DFT results

Crystal  Space group  System  Theory  Remark  Result  observed
Mg4Pt4ZnIn3  P-43m, #215  -  SevenNet-l3i5 (machine-learned potential)  -  bulk modulus 79 GPa  -
K2AgVS4  C2/c, #15  neutral sulfur self-interstitial, vs. pure elements, 32 atoms/cell  PBEsol  doubtful: it relaxed to a cell whose proportions differ from the given one's by over 8%  formation energy 0.89 eV  -
(110)-oriented ordered LiBr0.5I0.5 surface  I-42d, #122  film 8.6 angstroms in thickness  HSEsol  -  electron affinity 1.88 eV  -
SrAuZn2Ga  I4mm, #107  neutral gold-on-zinc antisite, vs. pure elements, 25 atoms/cell  optB88-vdW  doubtful: it includes the strain energy of another functional's geometry  formation energy -0.28 eV  -
Sc3AuO6  P-1, #2  -  MACE-MPA-0 (machine-learned potential)  -  shear modulus (Hill average) 61.22 GPa; Young's modulus (Hill average) 159.6 GPa; Poisson's ratio (Hill average) 0.304; longitudinal speed of sound in a polycrystal 6.028 km/s; transverse speed of sound in a polycrystal 3.200 km/s; elastic Debye temperature 466.6 K  -
ScRhNiSi3  C2/m  Sn substituting for Si (3-fold site), 1 in 24  PBEsol  -  density of states within about 0.4 eV of the Fermi level 0.378 states/eV per atom  -
Ba2OsHO6  Cm, #8  neutral oxygen vacancy (site 4 of 5), vs. pure elements, 30 atoms/cell  PBEsol  not the ground state; doubtful: the cell isn't fully relaxed  formation energy 3.42 eV  -
Mg2Pb2S3Se  Pm, #6  neutral copper interstitial, vs. pure elements, 32 atoms/cell  HSE06  doubtful: it includes the strain energy of another functional's geometry  formation energy 1.82 eV  -
URu2Si2  I4/mmm, #139  -  HSE06  not the ground state  calculated band gap 0.00 eV  band gap 0 eV (a metal, no gap)
Pt2ZnGa2  P-3m1  Ag substituting for Zn, 1 in 6  MS-B86bl  doubtful: it includes the strain energy of another functional's geometry  substitution energy 1.11 eV  -
InGaSSe  R3m  Ge substituting for Ga (next to 1 In and 3 Se), 1 in 8  r²SCAN+D3(BJ)  doubtful: the moment doesn't fit the electron count, so bands are partly filled on this k-mesh  net spin moment of the cell 0.688 μB; largest spin moment on one atom 0.105 μB  -
(11-20)-oriented Ta2WN3 surface  P-6m2, #187  film 4.4 angstroms in thickness  r²SCAN+SOC  -  work function 4.20 eV  -
Ti5NbC3N3  P3m1  F substituting for N (site 3 of 3), 1 in 12  HSE06  doubtful: it includes the strain energy of another functional's geometry  substitution energy -0.63 eV  -
Pd2CuSn4  R-3m, #166  -  PET-OMat-S (machine-learned potential)  -  formation energy -0.31 eV/atom  -
AlB2-type YB2  P6/mmm  (10-11) surface, 15.9 Å film  HSE12  doubtful: it includes the strain energy of another functional's geometry  surface energy 1.90 J/m2  -
ordered Ta0.5Nb0.5W7  Cmmm, #65  neutral tantalum-on-tungsten antisite (site 4 of 6), 32-atom supercell  HSE06  -  density of states within about 0.4 eV of the Fermi level 0.296 states/eV per atom  -
In2Ga4As3Sb3  P31m, #157  aluminum on the indium site, sublattice concentration 1/6  r²SCAN  -  substitution energy -0.19 eV  -
(11-20)-oriented CdSnO3 surface  R3c, #161  film 8.3 angstroms in thickness  GAM  -  calculated smallest direct gap 0.899 eV  bulk CdSnO3 (Pnma): band gap 3.0 eV (powder)
Y6Cu4AgAu  I4/mmm  -  r²SCAN  -  density of states within about 0.4 eV of the Fermi level 0.623 states/eV per atom; Young's modulus (Hill average) 86.67 GPa; energy of mixing from Y3Cu2Au and Y3Cu2Ag in the P4/mmm structure -1.780 meV/atom  -
(100)-oriented Ni5Sn surface  Cmmm, #65  film 7.3 angstroms in thickness  BEEF-vdW  -  work function 4.91 eV  -
Ti3Fe2Al  P4/mmm, #123  neutral iron-on-titanium antisite (13-fold site), 24-atom supercell  vdW-DF-C09  -  density of states within about 0.4 eV of the Fermi level 0.851 states/eV per atom; spin polarisation near the Fermi level 2.04 %; net spin moment of the cell 3.535 μB; largest spin moment on one atom 2.302 μB  -
TiRuSi  P-62m  -  PBEsol+DMFT  -  largest lasting moment of a d shell in the paramagnet 0.096 μB; largest instantaneous moment of a d shell 1.577 μB; mass enhancement of the quasiparticles 1.155  -
Hf4AuSnN2  P-6m2  (11-20) surface, 4.8 Å film  r²SCAN+SOC  -  density of states within about 0.2 eV of the Fermi level 0.581 states/eV per atom  -
(001)-oriented Sc5Sb4Te surface  I4/m, #87  film 11.6 angstroms in thickness  r²SCAN  -  work function 3.88 eV  -
hexagonal ZnTiO3  -  rhenium on the zinc site, sublattice concentration 1/8  BEEF-vdW  -  net spin moment of the cell 1 μB; largest spin moment on one atom 1.184 μB  -
karrooite (MgTi2O5)  Cmcm, #63  zirconium on the titanium site, sublattice concentration 1/12  HSEsol  -  calculated widest gap near the Fermi level 4.539 eV; calculated gap between filled and empty levels 4.539 eV  undoped MgTi2O5 (pseudobrookite, Cmcm): band gap 3.4 eV
IrPTe  P21/c, #14  -  SevenNet-l3i5 (machine-learned potential)  -  volume 19.7 Å³/atom  -
(100)-oriented SrAgAl2Si surface  Imm2, #44  film 6.3 angstroms in thickness  r²SCAN  -  mean distance to the nearest neighbour 2.697 Å; distance between the film's outermost nuclei 4.508 Å; shortest distance between two atoms 2.493 Å  -
(100)-oriented RbAgO2 surface  Cmcm, #63  film 4.6 angstroms in thickness  r²SCAN+rVV10  -  electron affinity 2.13 eV  -
MnCr2O8  P-3, #147  sheet, thickness 1 layer  r²SCAN+rVV10  -  electron effective mass 2.44 m_e  -
MgZnGe2P4  I-4, #82  -  SCAN+rVV10  -  volume 20.7 Å³/atom  -
Ca2CuN2  I4/mmm  neutral Cu-on-Ca antisite, 25-atom cell  r²SCAN  -  density of states within about 0.4 eV of the Fermi level 0.509 states/eV per atom  -